First-principles data

Calculations on HfGeSi4O12 [C2] (at 3 GPa) with GGA-PBEsol yield a relative volume change of -9.381 %.
Calculations on SrAl2ZrO6 [P4/mmm] (at 2 GPa) with GGA-PBE yield a m<sub>e</sub>* of 0.60 m0.
With PET-MAD-S 1.6 (machine-learned potential), we obtain for hexagonal CsMgCl<sub>3</sub> [P6<sub>3</sub>/mmc, No. 194] (uniaxial strain ε = -0.75% along [0001]) a strain-induced change in total energy of 0.321 meV/atom and a uniaxial stress σ (positive in tension) of -0.468 GPa.
Calculations on trigonal Zr<sub>4</sub>S<sub>7</sub>Se [P3m1, No. 156] with PBE+D3(BJ) yield a hole effective mass (harmonic mean over directions) of 0.304 m0.
Calculations on rhombohedral bismuth aluminum oxide BiAlO<sub>3</sub> [R32, No. 155] with GGA-PBEsol yield an E<sub>form</sub> of -1.98 eV per atom.
Calculations on tetragonal CSi<sub>3</sub> [P-4m2, No. 115] (at 6 GPa) with DFT-LDA yield a volume per atom of 13.9 A^3/atom.
Calculations on zinc-blende ZnSe [F-43m] with r²SCAN+D3(BJ) yield a unit-cell edge length a of 5.634 Å, a volumetric mass density of 5.360 g/cm³, an average nearest-neighbor distance ⟨d<sub>NN</sub>⟩ of 2.440 Å and a minimum Zn–neighbor distance d<sub>min</sub> of 2.440 Å. Experiment gives ZnSe (F-43m) a = 5.67 Å (cubic) and a density of 5.27 g/cm³ (zincblende).
Calculations on trigonal magnesium tin nitride MgSnN<sub>2</sub> [P3m1, No. 156] with mBJ yield a m<sub>e</sub>* of 0.16 m0.
With GGA-PBE, we obtain for TiYO3 [P3m1] (at 5 GPa) a relative volume change of -3.762 %.
With r²SCAN, we obtain for trigonal tin silicide SnSi<sub>11</sub> [P3m1, No. 156] (biaxially strained by -2.25% in the (0001) plane) a volume per atom of 20.4 A^3/atom.
Calculations on cubic Ru-Ni compound Ru<sub>2</sub>Ni [Fm-3m, No. 225] (lattice fixed to that of Fe<sub>2</sub>Ni) with revPBE yield a density of states within about 0.2 eV of the Fermi energy of 1.657 states/eV per atom, a ⟨v<sub>F</sub>⟩ of 3.424 10⁵ m/s and a maximum local spin moment of 0.000 Bohr magnetons.
Calculations on cubic TlO<sub>4</sub>Cl [F-43m, No. 216] (biaxially strained by +2.25% in the (110) plane) with GGA-PBE (remark: doubtful) yield a hole effective mass (harmonic mean over directions) of 3.412 m0.
Calculations on MnP-type CrP with GGA-PBE (remark: doubtful: it includes the strain energy of another functional's geometry) yield an E<sub>form</sub> of -0.53 eV per atom. In experiments on CrP (Pnma), the formation enthalpy is -124.2 kJ/mol, or -0.6434 eV/atom (298.15 K, chemical vapour transport equilibria).
Calculations on monoclinic W<sub>2</sub>NbCN<sub>2</sub> [Pm, No. 6] with GGA-PBE yield a volume per atom of 11.3 A^3/atom.
Calculations on trigonal Sn<sub>4</sub>Si<sub>4</sub>C<sub>5</sub>Ge<sub>3</sub> [P3m1, No. 156] with GGA-PBE (remark: doubtful: it includes the strain energy of another functional's geometry) yield an E<sub>form</sub> of 0.38 eV per atom.
Calculations on GaAl4P4As [R3m] (at 4 GPa) with GGA-PBEsol yield a lowest q = 0 optical phonon frequency ν<sub>opt</sub> (minus sign if imaginary) of 53.52 cm⁻¹, a direction-averaged optical dielectric constant of 8.881, a static refractive index n(0) averaged over directions of 2.980 and a birefringence (n<sub>e</sub> − n<sub>o</sub>) of -0.006.